Simulation summary

tetragonal CuCeOS [P4/nmm]; HSE06 (remark: doubtful); computed band gap: 2.21 eV
trigonal Pt3SnHfSe10 [P3m1], external pressure of 1.5 GPa; HSE06+D3(BJ); density of states within about 0.4 eV of the Fermi level: 0.089 states/eV per atom
YScAu2Ge2 [P3m1]; SevenNet-l3i5 (machine-learned potential); volume: 20.3 Å³/atom
monoclinic Nb2GaLuO8 [Cm]; PBEsol; bulk modulus: 159 GPa
tetragonal Tl2SBr2Cl4 [I4/mmm]; LC-ωPBE; shear modulus (Hill average): 8.29 GPa; Young's modulus (Hill average): 20.91 GPa; highest zone-centre vibration of the computed cell: 337.8 cm⁻¹; Poisson's ratio (Hill average): 0.262; longitudinal speed of sound in a polycrystal: 2.289 km/s; transverse speed of sound in a polycrystal: 1.300 km/s
L21 AlFe2Nb, under biaxial strain of -1% in the (110) plane; HSE06; volume: 12.3 Å³/atom
orthorhombic Zn4CdMgS6 [Pmm2]; PET-OMat-S+D3(BJ) (machine-learned potential); lowest optical phonon at the zone centre (negative if imaginary): 43.11 cm⁻¹; mean lattice thermal conductivity at 300 K: 10.49 W/(m K); mean lattice thermal conductivity at 300 K with a single isotope of each element: 11.00 W/(m K)
AlAs, [110] axis strained uniaxially by +3%; PBEsol; lowest optical phonon at the zone centre (negative if imaginary): 343.1 cm⁻¹; mean electronic relative permittivity: 9.655; long-wavelength refractive index (mean over directions): 3.107 [expt.: unstrained AlAs (F-43m): refractive index 2.97 (300 K); unstrained AlAs (zincblende, F-43m): electronic permittivity 8.16]
tetragonal NiRu5 [P4/mmm], keeping the Fe5Ni lattice; r2SCAN+rVV10; computed band gap: 0.00 eV
monoclinic TaGeSi [C2/m]; LDA (remark: doubtful: it includes the strain energy of another functional's geometry); formation energy: -0.36 eV/atom
VNb2W3 [P4/mmm]; PBEsol+SOC; computed band gap: 0.00 eV
tetragonal ZnAgYLa [P4mm]; PBEsol; bulk modulus: 62 GPa
hexagonal SnTi4C2Se [P-6m2], keeping the Zr4SnC2Se lattice; PBEsol; resistivity at 300 K: 47.1 μΩ cm
Lu3ScN2O3 [Cm]; r2SCAN; mean electronic relative permittivity: 5.071; long-wavelength refractive index (mean over directions): 2.252
BaAu2GaGe [I-4m2], -2.25% biaxial strain in the (110) plane; PBEsol; density of states within about 0.2 eV of the Fermi level: 0.455 states/eV per atom; energy relative to the unstrained cell: 4.708 meV/atom; mean in-plane stress, positive in tension: -1.425 GPa
InSbSe3 [Cmc21]; rVV10; computed smallest direct gap: 0.793 eV [expt.: InSbSe3 (Pnma): band gap 0.92 eV (optical measurement)]
tetragonal Al5RhRu4 [P4/mmm]; r2SCAN; density: 8.052 g/cm³; mean distance to the nearest neighbour: 2.574 Å; lattice constant a: 2.981 Å; lattice constant c: 14.90 Å; mean distance from the Rh site to its 8 nearest neighbours: 2.603 Å
NaMgSb [P4/nmm]; HSE06; volume: 27.3 Å³/atom [expt.: volume 27.57 Å³/atom (diffraction)]
rhombohedral Hg5SSeTe3 [R3m]; r2SCAN; lowest optical phonon at the zone centre (negative if imaginary): 13.11 cm⁻¹
orthorhombic Co2W [Immm]; PBEsol; density of states within about 0.2 eV of the Fermi level: 1.292 states/eV per atom; mean Fermi velocity: 2.574 10⁵ m/s; spin polarisation near the Fermi level: -28.66 %; largest spin moment on one atom: 0.455 μB
Li2Te [P4/nmm]; DD-RSH-CAM; computed smallest direct gap: 3.462 eV
monoclinic Sn3Pb3Se2Te4 [C2/m]; r2SCAN (remark: without LO-TO splitting); highest zone-center phonon: 125 cm-1
tetragonal PtCaGeSi2 [I4mm], keeping the CaNiGeSi2 lattice; PBEsol (remark: without LO-TO splitting); highest zone-center phonon: 406 cm-1
tetragonal Cs2Mg2PBi [P4mm]; r2SCAN+D4; volume: 33.2 Å³/atom
HfTa2Nb3N6 [P-6m2]; r2SCAN; density of states within about 0.4 eV of the Fermi level: 0.213 states/eV per atom
tetragonal In2Cu4TiHf [P4/mmm]; LDA; density of states within about 0.2 eV of the Fermi level: 0.419 states/eV per atom
AgCuZnPbTe4 [I-4]; PBEsol; elastic constant C33: 57.62 GPa; elastic constant C44: 20.24 GPa; Poisson's ratio (Hill average): 0.363; longitudinal speed of sound in a polycrystal: 3.192 km/s; transverse speed of sound in a polycrystal: 1.482 km/s; elastic Debye temperature: 159.4 K
rhombohedral HfMgO3 [R3c]; PBEsol; volume: 11.3 Å³/atom
rhombohedral AlIn4N5 [R3m], [1-100] axis strained uniaxially by -3%; PBEsol; lowest optical phonon at the zone centre (negative if imaginary): 50.63 cm⁻¹
Hf2SnS4TeSe [Cm]; r2SCAN+D3(BJ); density of states within about 0.4 eV of the Fermi level: 0.166 states/eV per atom; highest zone-centre vibration of the computed cell: 318.6 cm⁻¹; energy of mixing from Hf2SnS4Se2 and Hf2SnS4Te2 in the Cm structure: -5.229 meV/atom
orthorhombic PtCa2O4 [Cmmm]; PBEsol; lowest optical phonon at the zone centre (negative if imaginary): 117.1 cm⁻¹; mean electronic relative permittivity: 4.380; long-wavelength refractive index (mean over directions): 2.093
trigonal SnZrHfTe6 [P3m1]; HSE06 (remark: doubtful: it includes the strain energy of another functional's geometry); formation energy: -0.72 eV/atom